Calculations on CdSSe2TeZn3 in P1 with PET-OMat-S (machine-learned potential) yield a G_H of 23.00 GPa, an E_Hill of 59.97 GPa, a highest Gamma-point phonon wavenumber of the calculated cell of 269.5 1/cm, a mixing energy relative to Zn4SSe2Te and Cd4SSe2Te in the I-4 structure of 6.837 meV/atom, a VRH Poisson's ratio of 0.304 and a speed of sound (longitudinal, polycrystalline) of 4.006 km s⁻¹.
With PBEsol, we obtain for Ca2MnO6Te in Fm-3m (remark: not the ground state) a calculated bandgap energy of 0.0 eV.
Calculations on MnAl in Pm-3m with SCAN+rVV10 yield a calculated bandgap energy of 0.0 eV.
Calculations on CaClI in C2/m (+1.5% strain applied along the [001] axis) with HISS yield a calculated minimum vertical band gap of 5.803 eV.
With PBEsol, we obtain for Mg4Se3Te in Cm (-1% strain applied along the [010] axis) an ε(0) of 8.
Calculations on hexagonal La2O3 (+0.75% strain applied along the [1-100] axis) with HSE06 yield a calculated minimum vertical band gap of 5.406 eV, an E(ε) − E(0) of 0.237 meV/atom and a uniaxial stress (tension positive) of 0.586 GPa. Measurements on La2O3 (C-form, Ia-3) find an optical gap of 5.6 eV (film, onset of strong absorption, UV absorption edge).
With HSE06, we obtain for Ir2TaV5 in P-4m2 (remark: doubtful: it includes the strain energy of another functional's geometry) an enthalpy of formation of -0.6 eV atom⁻¹.
With r²SCANh, we obtain for BiBr6CsNa2 in R3 a calculated minimum vertical band gap of 4.571 eV.
With HSE06, we obtain for Al3Ir2NiTi3 in P-62m ((0001) biaxial strain, ε = +1.5%) a calculated bandgap energy of 0.0 eV.
With HSE06, we obtain for Pd2TaV in P4mm an enthalpy of formation of -0.4 eV atom⁻¹.
Calculations on Co2IrTi in P4/mmm with PET-OMat-S (machine-learned potential) yield an atomic volume of 13 Å3/atom.
With SCAN, we obtain for La4PdPtSi6 in C2 (remark: doubtful: it includes the strain energy of another functional's geometry) an enthalpy of formation of -1.0 eV atom⁻¹.
Calculations on Be2Cd6Se5Te3 in P3m1 with PET-OMat-S+D3(BJ) (machine-learned potential) yield a lowest q = 0 optical phonon frequency ν_opt (minus sign if imaginary) of 14.49 1/cm.
Calculations on Cu2Si2Sr in Fmmm with PET-OMAD-S (machine-learned potential) yield an atomic volume of 17 Å3/atom. Measurements on Cu2Si2Sr (I4/mmm) find a volume of 17.64 Å³/atom (diffraction).
Calculations on MoN2Zn in P63/mmc with PBEsol (remark: doubtful: the gap is so narrow that the bands may be inverted) yield a m_h* (harmonic average over directions) of 0.800 m_e.
With r²SCAN, we obtain for half-Heusler AsIrTi a m_h* (harmonic average over directions) of 0.401 m_e.